Calculated properties

Calculations on trigonal BaCdAu₂As₂ (#164) with PET-OMat-S (machine-learned potential) yield a volume of 24 Å^3/atom. Calculations on monoclinic Li₂AgTaSeS₃ (#8) (100% unlike-species pairs, Cm ordering) with PBEsol yield a volume of 27 Å^3/atom. With r2SCAN+D3(BJ), we obtain for monoclinic TaMn₂S₆ (#12) (AFM, alternating (010) planes) a volume of 19 Å^3/atom. With SevenNet-0 (machine-learned potential), we obtain for cubic RuIr₃ (#221) a volume of 14 Å^3/atom. In experiments on SiO2 (P3221), the volume is 12.55 Å³/atom (diffraction). Calculations on hexagonal SiO₂ (#182) with PBEsol yield a volume of 16 Å^3/atom. Experiment gives ScVO4 (I41/amd) a volume of 11.72 Å³/atom (diffraction). With r²SCAN, we obtain for scheelite-type ScVO4 (I41/a) a volume of 10 Å^3/atom. Calculations on TaMo3Ru10Co2 (I4/mmm) (at 10 GPa) with PBEsol yield a volume of 13 Å^3/atom. Experiment gives TaCo2 (Fd-3m) at ambient pressure a volume of 12.59 Å³/atom (diffraction). With r²SCAN, we obtain for cubic TaCo₂ (#227) (at a pressure of 3 GPa) (remark: doubtful) a volume of 13 Å^3/atom. Calculations on cubic KMgCl₃ with r²SCAN yield a volume of 25 Å^3/atom. Calculations on monoclinic Al₅InNP₃As₂ (#6) with PBEsol+D3(BJ) yield a volume of 20 Å^3/atom. Measurements on BaAg2Ge2 (I4/mmm) find a volume of 22.42 Å³/atom (diffraction). Calculations on tetragonal BaAg₂Ge₂ (#139) with PBEsol yield a volume of 22 Å^3/atom. Calculations on trigonal Nb₃Si₅C₈ (#156) (at a pressure of 8 GPa) with r²SCAN yield a volume of 11 Å^3/atom.